CoO2 (No. 136) by DFT (r2SCAN) → volume 8.5 Å³ per atom [experimental value: CoO2 (Cm): volume = 10.12 Å³/atom (diffraction)]
TiFeIrGa (F-43m) by DFT (r2SCAN) → volume 13.3 Å³ per atom